[HSE] delafossite LaCuO2 [No. 166]: unit cell dimension a = 3.833 Å, unit-cell parameter c = 17.08 Å, theoretical density = 5.372 g/cm³, average nearest-neighbor distance = 1.972 Å; vs experimental value: a = 3.833, c = 17.092 Å (delafossite)
[HSE] Sn3Si2Ge [No. 44], -1.5% (001) biaxial strain: unit cell dimension a = 4.211 Å, unit-cell parameter b = 12.54 Å, unit-cell parameter c = 6.125 Å, theoretical density = 4.979 g/cm³, average nearest-neighbor distance = 2.497 Å, shortest Si–neighbor distance in the first coordination shell = 2.395 Å
[HSE] CdGe2ZnO4 [Pm]: theoretical bandgap = 2.49 eV
[PET-OMAD-S (machine-learned potential)] ZrMg2Ga [No. 139]: volume per atom = 20.1 A^3/atom
[HSE] nickel gallium sulfide [No. 12]: magnetic moment = 0.00 μB per atom
[r2SCAN+D3(BJ)-ATM] pyrochlore lutetium titanate [No. 227] (remark: without LO-TO splitting): highest phonon wavenumber at q = 0 (without LO–TO splitting) = 808 1/cm
[mTASK] BaZn2MgSi2O8 [No. 147] (remark: doubtful): hole effective mass (harmonic mean over directions) = 4.390 m0
[r²SCAN] PbMoF6 [No. 148] (remark: doubtful: it relaxed to a cell whose proportions differ from the given one's by over 8%): lowest optical-branch frequency at the BZ center (negative for an imaginary mode) = 70.69 1/cm
[GGA-PBEsol] MnHfF6 [No. 148] (remark: doubtful): hole effective mass (harmonic mean over directions) = 1.778 m0
[HSE] SrPt2Hg3 [No. 191], shear strain of +3.38% between the [0001] and [11-20] directions: D(E) averaged from about 0.2 eV below to about 0.2 eV above E_F = 0.358 states/eV per atom, strain energy = 2.922 meV per atom, shear stress τ = 1.161 GPa
[v2-sregTM] K2NaLiSSe [No. 25], +1% (100) biaxial strain: theoretical lowest direct band-gap energy E_dir = 2.669 eV
[r2SCAN+rVV10] monoclinic indium monoselenide [No. 12]: volume per atom = 26.7 A^3/atom
[PET-OMat-S (machine-learned potential)] Ca2Mg2Au4AlGa [No. 21], -3% (010) biaxial strain: strain energy = 7.602 meV per atom, mean biaxial stress (tension positive) = -1.924 GPa
[WC] La3Rh2In3 [P-62m]: theoretical bandgap = 0.00 eV
[r2SCAN+D3(BJ)] lithium platinate [No. 12]: electron band mass = 1.28 m0
[GGA-PBEsol] ScVO4 [Cmcm] (remark: without LO-TO splitting): highest phonon wavenumber at q = 0 (without LO–TO splitting) = 932 1/cm; vs experimental value: ScVO4 (I41/a): highest zone-centre phonon = 826.1 cm⁻¹ (powder, Raman)
[vdW-DF] In4N2AsSb [Pmm2]: E_form = 0.12 eV atom⁻¹
[r²SCAN] β-yttrium disilicate [No. 12]: volume per atom = 13.0 A^3/atom; vs experimental value: volume = 12.91 Å³/atom (100 K, diffraction)
[r²SCAN] LaYV2O8 [No. 119]: electron band mass = 1.22 m0
[HSE] GeSiO4 [No. 65], biaxially strained by +1.6% in the (010) plane, cell otherwise fixed: theoretical lowest direct band-gap energy E_dir = 4.764 eV
[HSE] Na2LaBiS4 [P2/m] (remark: doubtful: it includes the strain energy of another functional's geometry): E_form = -1.42 eV atom⁻¹
[HSEsol] Ba2Ag2S3O [No. 69] (remark: doubtful: the cell and its end members may not have kept one structure): BaAgO2–BaAgS2 mixing energy (P4/mmm endmembers as reference) = 95.43 meV per atom
[r²SCAN] LaCuO3 [No. 167], -1% (10-10) biaxial strain: lowest optical-branch frequency at the BZ center (negative for an imaginary mode) = 65.86 1/cm
[v2-sregTM] BaMn2NAs [No. 107]: magnetic moment = 0.57 μB per atom
[r2SCAN+D3(BJ)-ATM] Sr2ZrTiO6 [No. 12]: lowest optical-branch frequency at the BZ center (negative for an imaginary mode) = 60.04 1/cm, mean clamped-ion dielectric constant = 4.835, n_∞ (orientational average) = 2.199
[MS-B86bl] Au3Cd [No. 221]: E_form = -0.13 eV atom⁻¹
[RS-DDH] HP3-silicon disulfide: theoretical bandgap = 4.53 eV
[HSE] divanadium hydride [No. 21]: D(E) averaged from about 0.2 eV below to about 0.2 eV above E_F = 0.468 states/eV per atom, Fermi velocity averaged over the Fermi surface = 4.647 10⁵ m/s
[r²SCAN] BeAg2GeTe4 [No. 121]: volume per atom = 28.9 A^3/atom
[PET-OMAD-S (machine-learned potential)] CaGaSiN [No. 129]: E_form = -0.61 eV atom⁻¹
[r²SCAN] HgZnSi2P4 [No. 82]: E_form = -0.26 eV atom⁻¹
[LC-ωPBE] 6H-silicon carbide [No. 186], -1% (10-10) biaxial strain: theoretical bandgap = 7.78 eV; vs experimental value: unstrained SiC (6H, P63mc): band gap = 2.86 eV (300 K)